Simulation summary

## (001)-oriented GdFeO3-type bismuth manganese trioxide surface, 10.8 Å slab
DFT-PBEsol results
DOS within ~0.2 eV of E_F: 0.147 states/eV per atom
DOS spin polarization near E_F: 99.30 %
largest local magnetic moment (spin contribution): 3.288 μ_B

## GaPt3La2Si4 (C222), strontium dopant on a lanthanum site, 1 in every 6 substituted
HISS results
DOS within ~0.4 eV of E_F: 0.262 states/eV per atom

## Fe4LuGe2, (100)-oriented slab, around 10 angstroms thick, outermost germanium swapped out for silicon
DFT-r2SCAN results
DOS within ~0.2 eV of E_F: 0.799 states/eV per atom
DOS spin polarization near E_F: -15.79 %
largest local magnetic moment (spin contribution): 2.679 μ_B

## Pb3SnSSe3 (Amm2), neutral Sn vacancy, 32-atom cell, from the pure elements
DFT (LDA) results
remark: doubtful: it includes the strain energy of another functional's geometry
defect formation energy: 1.79 eV

## Ca3S5O (Imm2)
DFT-PBEsol results
remark: doubtful
average high-frequency dielectric constant: 5.366
long-wavelength index of refraction (isotropic average): 2.316

## Ni9Y2La (R-3m)
MACE-MPA-0 (machine-learned potential) results
G_VRH: 51.78 GPa
E_Hill: 136.1 GPa
second-order elastic constant C11: 188.6 GPa
second-order elastic constant C12: 96.88 GPa
second-order elastic constant C13: 78.98 GPa
second-order elastic constant C33: 210.3 GPa

## FeNi, (110)-oriented slab, t_film ≈ 10 Å, surface ∥ parent {110}_cubic
DFT-HSE06 results
work function Φ: 3.83 eV

## AgLaMgCa (P4mm)
DFT-PBEsol results
cell volume per atom: 27.5 Å3/atom

## Pt3CaB (P-6m2), neutral oxygen interstitial, 30-atom supercell, elemental reference states
DFT-PBEsol results
defect formation energy: -0.41 eV

## dicobalt boride (Co2B) (I4/mcm)
DFT-r2SCAN results
DOS within ~0.4 eV of E_F: 0.646 states/eV per atom
DOS spin polarization near E_F: -60.14 %
largest local magnetic moment (spin contribution): 1.451 μ_B
experimental value: ordered moment 0.8 μB (tetragonal CuAl2-type, for Co)

## CaAl2S2Se2 (Cccm), neutral Al interstitial, 56-atom cell
DFT-HSE06 results
calculated largest energy gap near the Fermi level: 1.980 eV
calculated HOMO-LUMO gap: 1.415 eV
total magnetization of the cell: 1 μ_B
largest local magnetic moment (spin contribution): 0.352 μ_B

## (010)-oriented GaAuS2 surface (Cc), 8.4 Å slab
HISS results
remark: doubtful: it includes the strain energy of another functional's geometry
surface formation energy: 0.30 J/m²

## YPt4GaAl2 (R-3m), neutral Ga vacancy, 32-atom cell, from the pure elements
TM results
remark: doubtful: it includes the strain energy of another functional's geometry
defect formation energy: 1.72 eV

## Ru17Zr (P-6m2), distant dopant pair
optB88-vdW results
DOS within ~0.4 eV of E_F: 0.918 states/eV per atom

## IrMoNbZr (F-43m)
DFT-r2SCAN results
a-axis lattice constant: 6.486 angstrom

## Al2NiPtCo4 (C2/m), neutral cobalt vacancy (next to 4 Al, 4 Co, 3 Ni and 1 Pt), 32-atom supercell, elemental reference states
vdW-DF-cx results
remark: doubtful: it includes the strain energy of another functional's geometry
defect formation energy: 1.43 eV

## (100)-oriented GaNi7P2 surface (I4/mmm), 5.4 Å slab
MACE-MPA-0 (machine-learned potential) results
surface formation energy: 1.75 J/m²

## TaCo3 (P63/mmc), Cu substituting for Co, 1 in 18
SevenNet-0 (machine-learned potential) results
substitution energy E_sub: 0.47 eV

## MgSc2B6, (10-10) film, about 14 Å thick ({11-20} on the underlying hexagonal axes), with Y for the outermost Sc
DFT-PBEsol results
DOS within ~0.2 eV of E_F: 0.233 states/eV per atom

## ordered Hf0.75Ti0.25S2 (R-3m)
r2SCAN+SOC results
m_h* (harmonic average over directions): 0.336 m₀

## Mg2NF (Fd-3m)
SCAN+rVV10 results
threshold energy for strong absorption (10 per micrometer): 4.439 eV
reflectance at 589 nm: 9.499 %
real part of the complex refractive index at 589 nm: 1.883
extinction coefficient κ (λ = 589 nm): 0.106
real part of the complex refractive index at 193 nm: 2.219
extinction coefficient κ (λ = 193 nm): 0.305

## (110)-oriented ordered Hf0.5Zr2.5In2 surface (P4/mmm), 4.4 Å slab
HISS results
remark: doubtful: it includes the strain energy of another functional's geometry
surface formation energy: 1.56 J/m²

## NiY2Si2, (001)-oriented slab, ~9 Å thick, indexed on the ordered crystal's axes, outermost Y replaced by La
DFT-PBEsol results
DOS within ~0.2 eV of E_F: 0.683 states/eV per atom

## Ga2TeS, sheet
GAM results
electron affinity: 3.95 eV